Calculations on Pt2Ni3Cu5 in C2/m (+3% uniaxial strain along [100], other dimensions held) with PBE yield a mean distance to the nearest neighbour of 2.574 Å, a shortest distance from Ni to its first shell of neighbours of 2.570 Å and a longest distance from Ni to its first shell of neighbours of 2.672 Å.
Calculations on a 2D form of BiScS$_{3}$ (bismuth scandium sulfide) with LDA yield an electron affinity of 4.67 eV.
With PBE, we obtain for ordered Ge$_{0.5}$Si$_{0.5}$O$_{2}$ in F$\bar{4}$3m (remark: doubtful) a volume of 19.2 Å³ per atom.
With SCAN, we obtain for AgSb$_{2}$Au in Cmmm a density of states within about 0.2 eV of the Fermi level of 0.371 states/eV per atom and a mean Fermi velocity of 12.59 10⁵ m/s.
With r2SCAN, we obtain for Tl$_{2}$ZnHfS$_{4}$ (thallium zinc hafnium sulfide) in C2/m a volume of 23.1 Å³ per atom.
Calculations on TiO$_{2}$ (titania) in P3$_{2}$21 with PBE+U yield a lowest optical phonon at the zone centre (negative if imaginary) of -26.91 cm⁻¹.
Calculations on Mn$_{4}$N (tetramanganese nitride) in Pm$\bar{3}$m with SevenNet-l3i5 (machine-learned potential) yield a volume of 10.5 Å³ per atom. As measured, it has a volume of 11.57 Å³/atom (diffraction).
Calculations on Zr$_{2}$Si$_{3}$C$_{3}$Sn$_{2}$ in R3m with LDA yield a density of 5.645 g/cm³, a mean distance to the nearest neighbour of 2.171 Å, a lattice constant a of 3.171 Å, a lattice constant c of 54.73 Å and a mean distance from the Zr site to its first shell of neighbours of 3.014 Å.
With PBE, we obtain for ordered Ga$_{0.5}$Al$_{0.5}$N in P3m1 (+0.5% (0001) biaxial strain) a lattice constant a of 3.189 Å, a lattice constant c of 5.134 Å, a density of 4.580 g/cm³, a mean distance to the nearest neighbour of 1.927 Å, a shortest distance from Ga to its first shell of neighbours of 1.958 Å and a longest distance from Ga to its first shell of neighbours of 1.987 Å.
Calculations on CaSnO2 in P4mm with PET-OMat-S (machine-learned potential) yield a bulk modulus of 25 GPa.
With PBEsol, we obtain for intermetallic Mn$_{3}$Ir in P6$_{3}$/mmc a volume of 11.3 Å³ per atom.
With PET-OMat-S (machine-learned potential), we obtain for intermetallic LaHg$_{2}$ in P6/mmm (-2% (0001) biaxial strain) a lowest optical phonon at the zone centre (negative if imaginary) of 33.02 cm⁻¹.